compound & symmetry & case & theory & remark & result & expt. \\
\hline
CdMg$_2$O$_7$Zn$_4$ & R3m & neutral V$_\text{Zn}$ center (site 1 of 4), 42 atoms/cell & r²SCAN+D3(BJ) & - & calculated largest energy gap near the Fermi level 0.945 eV; calculated energy gap between occupied and unoccupied states 0.000 eV & - \\
Cl$_6$MgMn$_2$ & C2/m & neutral V$_\text{Cl}$ center (next to 3 Mn), 36 atoms/cell & DD-r²SCANH & not the ground state; doubtful & calculated largest energy gap near the Fermi level 3.278 eV & - \\
In$_2$GaAlN$_4$ & P$\bar{4}$2m, no. 111 & neutral vacant Ga site ($\mathrm{Vac_{Ga}}$), 32-atom host supercell & B3PW91 & doubtful & calculated largest energy gap near the Fermi level 1.033 eV; calculated energy gap between occupied and unoccupied states 1.033 eV & - \\
NaTl2AlF6 & Fm-3m & Zn substituting for Tl, 1 in 8 & DFT (LDA) & - & calculated largest energy gap near the Fermi level 2.598 eV; calculated energy gap between occupied and unoccupied states 0.429 eV & - \\
GeN$_8$Si$_3$Sn$_2$ & C2/m & In$_\text{Si}$ center (6-fold site), 1/6 substitution & hybrid DFT (HSE06) & - & calculated largest energy gap near the Fermi level 2.067 eV; calculated energy gap between occupied and unoccupied states 0.000 eV & - \\
K2AuSb & Cmcm & - & DFT-PBEsol & - & calculated largest energy gap near the Fermi level 0.892 eV; calculated energy gap between occupied and unoccupied states 0.892 eV & - \\
beta-MgMoO$_4$ & C2/m & Pb$_\text{Mo}$ center (site 1 of 2), 1/4 substitution & DSH & doubtful & calculated largest energy gap near the Fermi level 5.753 eV & undoped MgMoO4 (C2/m): band gap 4.97 eV (single crystal, optical absorption edge) \\
FeNbO$_6$Sr$_2$ & P2$_1$/c & - & DFT (r2SCAN) & not the ground state & calculated largest energy gap near the Fermi level 1.023 eV; calculated energy gap between occupied and unoccupied states 1.023 eV & FeNbO6Sr2 (cubic double perovskite, Fm-3m): band gap 2.06 eV \\